First-principles data

chalcopyrite GaAlAs2 (I-42d) by r2SCAN meta-GGA => rigidity modulus 46 GPa, modulus of elasticity 115 GPa
LiCd2Al5Te10 (#82) by HSE06 hybrid DFT => calculated Eg 2.62 eV
Rb2Ba2HfNb2O10 (Cmcm), (001) surface by r2SCAN meta-GGA => surface energy per unit area 0.17 J/m²
MgNi2Ga (#225) by r2SCAN meta-GGA => atomic volume 12.5 Å³ per atom
skutterudite PrFe4As12 by r2SCAN meta-GGA => atomic volume 16.9 Å³ per atom
In2HfO5 (#62) by r2SCAN meta-GGA => atomic volume 12.8 Å³ per atom
TaNbIr (Cmmm), (001) surface by r2SCAN meta-GGA (remark: on the Nb6Ir5 side of (001), with the saddle 0.02 eV below the gas) => Ea(CH4(g) dissociative adsorption, r2SCAN) 0.00 eV
K12SiTe3F10 (#47) by HSE06 hybrid DFT => enthalpy of formation -2.39 eV per atom
zinc tin phosphide (#160) by r2SCAN+rVV10 => enthalpy of formation -0.21 eV per atom; vs lab value: ZnSnP2 (I-42d): formation enthalpy -86.6 kJ/mol
strontium sulfate (#14) by HSEsol => atomic volume 13.0 Å³ per atom; vs lab value: SrSO4 (Pnma): volume 12.83 Å³/atom (diffraction)
Ca4(CN2)N2 (#62), (001) surface by r2SCAN+rVV10 => surface energy per unit area 0.98 J/m²
Ge3Si (P-4m2) by r2SCAN meta-GGA => rigidity modulus 60 GPa, modulus of elasticity 142 GPa